## Ni3SO6 (R3), spins ferromagnetic
optB88-vdW results
magnetization M: 0.60 μ_B/atom

## monoclinic Pb$_6$SSe$_3$Te$_2$ (#6)
DFT-PBEsol results
remark: doubtful
m$_e$*: 0.12 mₑ

## cubic SnS$_2$ (#227), +2.25% biaxial strain in the (001) plane, other dimensions held
HSE06@PBE results
calculated energy band gap: 1.99 eV
lab value: unstrained SnS2 (P-3m1): band gap = 2.34 eV (indirect absorption edge at 5-300 K)

## rhombohedral MoCrN$_2$ (#166)
DFT-PBE results
remark: not the ground state
magnetization M: 0.70 μ_B/atom

## CuRu (Pm-3m)
DFT-PBEsol results
average DOS within approximately ±0.2 eV of the Fermi level: 1.269 states/eV per atom
average v$_F$: 3.747 10⁵ m/s

## monoclinic MoTiS$_2$Se$_2$ (#6)
optB88-vdW results
calculated energy band gap: 0.00 eV

## InBN2 (R3m), at 8 GPa
DFT (r2SCAN) results
average volume per atom: 10.1 Å3/atom

## monoclinic Al$_3$Ga$_3$NAs$_5$ (#6), +1.2% uniaxial strain along [001]
GFN1-xTB (tight binding) results
average volume per atom: 20.7 Å3/atom

## orthorhombic PtHfSi$_2$ (#31), -3.6% biaxial strain in the (001) plane, other dimensions held
PW91 results
calculated energy band gap: 0.00 eV

## orthorhombic AlInCu (#69)
r2SCAN+rVV10 results
calculated energy band gap: 0.00 eV

## zinc-blende SiGe (F-43m), +3.38% shear strain between [110] and [001]
GFN1-xTB (tight binding) results
energy relative to the unstrained structure: 4.070 meV per atom
τ$_{shear}$: 1.641 GPa

## delafossite CuInO2 (R-3m)
MACE-MPA-0 (machine-learned potential) results
minimum optical phonon frequency ω$_{min}$ at the Γ point (imaginary modes negative): 112.0 cm⁻¹

## cubic FeMgZnH$_6$ (#216)
DFT-PBEsol results
Hill shear modulus: 49.73 GPa
VRH-averaged elastic modulus E: 127.1 GPa
elastic modulus C$_{11}$: 164.8 GPa
elastic modulus C$_{12}$: 60.97 GPa
elastic modulus C$_{44}$: 48.31 GPa

## cubic BaTiO3 (Pm-3m), +3.6% shear strain between [001] and [110]
DFT (r2SCAN) results
mean nearest-neighbor separation: 2.157 Å
shortest center-to-vertex distance in the Ba coordination polyhedron: 2.791 Å
longest Ba–neighbour distance in the first coordination sphere: 2.863 Å

## cubic TiPbO$_3$, started as Pm-3m
DFT (LDA) results
bulk elastic modulus: 207 GPa
lab value: TiPbO3 (tetragonal perovskite, P4mm): bulk modulus = 85.7 GPa (X-ray diffraction)

## Mn5Ga2C3 (R3m)
DFT-PBE results
calculated E$_g$ sampled on the k-grid (possibly larger than the full-zone gap, set to 0 when less than 0.1 eV): 0.00 eV